{"compound": "α-ZrSi", "system": "(001) surface plane, 5.3 Å film", "method": "DFT (PBEsol)", "electron work function [eV]": 4.03}
{"compound": "triclinic ordered Ge0.75Si0.25", "space_group": "No. 2", "method": "PBE0@PBE", "calculated largest Eg near the Fermi energy [eV]": 1.532, "calculated energy of the lowest unoccupied state relative to the highest occupied state [eV]": 1.532}
{"compound": "rhombohedral ordered LiTa0.5Nb0.5O3", "space_group": "No. 146", "method": "DFT (PBEsol)", "atomic volume [Å³/atom]": 10.5}
{"compound": "rhombohedral ordered Al0.75Ga0.25H3", "space_group": "No. 166", "method": "DFT (PBEsol)", "atomic volume [Å³/atom]": 11.6}
{"compound": "hexagonal CaLiP", "space_group": "No. 189", "system": "(10-10) surface plane, 18.0 Å film", "method": "DFT-LDA", "remark": "doubtful: it includes the strain energy of another functional's geometry", "surface energy per unit area [J/m2]": 1.15}
{"compound": "BaNi2As2", "space_group": "C2/m", "system": "(001) surface, 3.9 Å film", "method": "DFT (PBE)", "surface energy per unit area [J/m2]": 0.59}
{"compound": "As2Se2S", "system": "sheet", "method": "DFT-LDA", "directional harmonic mean hole mass ⟨1/mh*⟩⁻¹ [m₀]": 0.406}
{"compound": "rhombohedral Zr2HfLa4O12", "space_group": "No. 148", "method": "MACE-MPA-0 (machine-learned potential)", "c44 [GPa]": 72.91, "highest phonon frequency at q = 0 for the cell used in the calculation [cm^-1]": 709.5, "formation energy referenced to the R-3 phases of La4Zr3O12 and La4Hf3O12 [meV per atom]": -1.432, "νH": 0.289, "longitudinal wave velocity of the polycrystalline aggregate [km s⁻¹]": 5.759, "shear sound speed (polycrystalline) [km s⁻¹]": 3.137}
{"compound": "trigonal ScYO3", "space_group": "No. 156", "method": "DFT (PBE)", "atomic volume [Å³/atom]": 12.6}
{"compound": "2H-GaS", "system": "nanosheet, 3 layers", "method": "revPBE+D3(BJ)", "CBM depth below vacuum [eV]": 3.82}
{"compound": "orthorhombic NbZr2TiO8", "space_group": "No. 47", "method": "DFT (PBE)", "calculated E_gap [eV]": 0.00}
{"compound": "Janus SnSSe", "space_group": "P3m1", "system": "sheet, 3 layers", "method": "r2SCAN+D3(BJ)", "average distance from each atom to its closest neighbor [Å]": 2.627, "distance between the outermost atomic planes [Å]": 15.25, "average spacing between neighboring layers [Å]": 6.107}
{"compound": "monoclinic GeSi2N4", "space_group": "No. 11", "system": "(010) surface plane, 7.4 Å film", "method": "rSCAN", "remark": "doubtful: it includes the strain energy of another functional's geometry", "surface energy per unit area [J/m2]": 2.72}
{"compound": "greenockite (CdS)", "system": "(11-20) surface plane, 10.3 Å film", "method": "r2SCAN meta-GGA", "CBM depth below vacuum [eV]": 4.15, "experimental value": "CdS (P63mc): electron affinity 4.8 eV (single crystal, photoemission)"}
{"compound": "trigonal Al3CuPt", "space_group": "No. 156", "system": "(11-20) surface plane, 8.5 Å film", "method": "DFT-LDA", "electron work function [eV]": 4.67}
{"compound": "Al6Ga2P7Sb", "space_group": "Cm", "method": "SevenNet-0 (machine-learned potential)", "formation energy from the elements [eV/atom]": -0.52}
{"compound": "MnCoP", "space_group": "Pnma", "system": "(010) surface, 5.1 Å film", "method": "DFT (PBEsol)", "total magnetic moment per atom [μ_B/atom]": 1.01}
{"compound": "TiMgO3", "system": "(0001)-oriented slab, about 9 Å thick, with Si for the outermost Ti", "method": "HSE06 hybrid DFT", "calculated E_gap [eV]": 5.07}
{"compound": "monoclinic ordered BiNbTe1.5Se2.5", "space_group": "No. 6", "method": "SCAN", "remark": "doubtful: it includes the strain energy of another functional's geometry", "formation energy referenced to the Pmn21 phases of BiNbTe4 and BiNbSe4 [meV per atom]": 0.819}
{"compound": "wurtzite AlAs", "system": "(11-20) surface plane, 8.0 Å film", "method": "r2SCAN+D3(BJ)", "ionization potential (IP) [eV]": 5.81, "experimental value": "AlAs (F-43m): ionisation energy 6 eV"}
{"compound": "MnWO4", "space_group": "P2/c", "system": "(001) surface, 5.0 Å film", "method": "DFT (PBEsol)", "average distance from each atom to its closest neighbor [Å]": 1.821, "slab thickness between the outermost nuclei [Å]": 4.275, "minimum interatomic distance [Å]": 1.787}
{"compound": "monoclinic WNbTe4", "space_group": "No. 8", "system": "nanosheet, 1 layer", "method": "DFT (PBE)", "remark": "doubtful: it includes the strain energy of another functional's geometry", "formation energy from the elements [eV/atom]": -0.14}
{"compound": "trigonal GeSi5", "space_group": "No. 156", "system": "(11-20) surface plane, 5.8 Å film, hydrogen-capped", "method": "HSE06@PBE", "calculated E_gap [eV]": 2.15}
{"compound": "monoclinic ordered Al0.5In0.5N", "space_group": "No. 8", "method": "PBE0", "calculated E_gap [eV]": 3.24, "experimental value": "Al0.5In0.5N (alloy, wurtzite, P63mc): optical gap 2.56 eV (film, sputtered on sapphire, degenerate n-type 10^20-10^21 cm-3, Burstein-Moss shifted)"}